Calculations on Fe3MnLa4Si4 (P-4m2, #115) ((110) plane strained biaxially by +1.5%) with MACE-MPA-0 (machine-learned potential) yield a volume per atom of 20.3 A^3/atom. Calculations on ordered In0.5Al0.5Sb0.5As0.5 (Pmm2, #25) with DFT (r2SCAN) yield a volume per atom of 28.7 A^3/atom. Calculations on wurtzite silicon carbide ((0001) plane strained biaxially by +0.75%) with GFN1-xTB (tight binding) yield a volume per atom of 11.5 A^3/atom. In experiments on unstrained SiC (P63mc), the volume is 10.34 Å³/atom (diffraction). With MACE-MPA-0 (machine-learned potential), we obtain for Ni4WTi (C2/m, #12) ((010) plane strained biaxially by +1%) a volume per atom of 12.6 A^3/atom. With DFT (PBE), we obtain for Cu4WTi (F-43m, #216) a volume per atom of 13.3 A^3/atom. Calculations on Bi3Li2NaS6 (C2/m, #12) ((010) plane strained biaxially by +1.5%) with DFT (PBE) yield a volume per atom of 23.2 A^3/atom. With DFT (PBE), we obtain for Ga8CrLu2 (P4/mmm, #123) a volume per atom of 18.3 A^3/atom. With DFT (PBE), we obtain for ScGa2AlSe6 (Cm) (at 3 GPa) a volume per atom of 23.3 A^3/atom. Calculations on NiPtSi2 (Pmc21, #26) with DFT (PBE) yield a volume per atom of 13.8 A^3/atom. Calculations on ordered Sb0.5P1.5Ga0.5Al0.5 (Imm2, #44) with DFT (PBEsol) yield a volume per atom of 23.1 A^3/atom. With DFT (PBEsol), we obtain for MnScSi (P-62m, #189) (AFM stacking of FM (0001) layers) a volume per atom of 15.1 A^3/atom. With SevenNet-0 (machine-learned potential), we obtain for AgLaOSe (I41md, #109) a volume per atom of 20.8 A^3/atom. Calculations on Ni6FeMn (P4/mmm, #123) ((001) plane strained biaxially by +2%) with MEAM (force field) yield a volume per atom of 11.5 A^3/atom. With DFT (PBEsol), we obtain for MoVN2 (Pmm2) a volume per atom of 9.2 A^3/atom. With DFT (PBE), we obtain for delta-iron(II) selenide a volume per atom of 15.9 A^3/atom. Measurements on it find a volume of 17.06 Å³/atom (diffraction). With DFT (PBEsol), we obtain for CuAu-I ordered InGaAs2 (P-4m2) a volume per atom of 25.4 A^3/atom. With DFT (PBEsol), we obtain for cubic perovskite magnesium metastannate (under an applied pressure of 10 GPa) a volume per atom of 12.0 A^3/atom. Calculations on Ni3PdGe4 (Pm, #6) ((010) plane strained biaxially by -2.4%) with DFT (PBEsol) yield a volume per atom of 13.6 A^3/atom. Calculations on ordered InP0.5As0.5 (P-4m2, #115) with DFT (r2SCAN) yield a volume per atom of 27.1 A^3/atom. Calculations on sodium lanthanum oxide (NaLaO2) (I41/amd, #141) with PBEsol+U yield a volume per atom of 16.1 A^3/atom. Calculations on ordered Zr0.25Hf0.75Si2 (Amm2, #38) with DFT (PBE) yield a volume per atom of 16.5 A^3/atom. Calculations on ZnAu (P63/mmc, #194) with DFT (PBE) yield a volume per atom of 19.2 A^3/atom. In the lab, ZnAu (Pm-3m) shows a volume of 15.58 Å³/atom (diffraction). Calculations on AlNi2Ag (F-43m, #216) (under an applied pressure of 6 GPa) with LAK yield a volume per atom of 13.0 A^3/atom. Calculations on boron nitride (BN) (P-6m2, #187) (ε_[11-20] = +3%, uniaxial) with DFT (LDA) yield a volume per atom of 8.7 A^3/atom. In experiments on unstrained BN (F-43m), the volume is 5.91 Å³/atom (diffraction). Calculations on hafnium indium carbide MAX phase (P63/mmc, #194) with DFT (r2SCAN) yield a volume per atom of 17.5 A^3/atom. With DFT (PBE), we obtain for NbMnLi2O4 (Imma, #74) ((010) plane strained biaxially by +0.75%) a volume per atom of 10.2 A^3/atom. Calculations on TaVC2 (P-6, #174) (under an applied pressure of 20 GPa) with PET-MAD-S 1.6 (machine-learned potential) (remark: doubtful: it relaxed to a cell whose proportions differ from the given one's by over 8%) yield a volume per atom of 10.1 A^3/atom. Calculations on ZrSiC2 (P3m1, #156) (P3m1 ordering, 38% unlike pairs) with PET-OMat-S (machine-learned potential) yield a volume per atom of 13.5 A^3/atom. With DFT (PBEsol), we obtain for NbW2Mo2 (Fmm2) (+0.75% biaxial strain in the (001) plane) a volume per atom of 16.0 A^3/atom. Calculations on SnSrLi2S4 (I-42m, #121) with optB88-vdW yield a volume per atom of 22.5 A^3/atom. In the lab, it shows a volume of 21.94 Å³/atom (296 K, diffraction). With DFT (PBE), we obtain for B1 zinc telluride a volume per atom of 23.8 A^3/atom. As measured, ZnTe (F-43m) has a volume of 28.08 Å³/atom (diffraction). With MACE-MPA-0 (machine-learned potential), we obtain for PbSi2Ge3 (P3m1, #156) ((0001) plane strained biaxially by +0.75%) a volume per atom of 25.0 A^3/atom.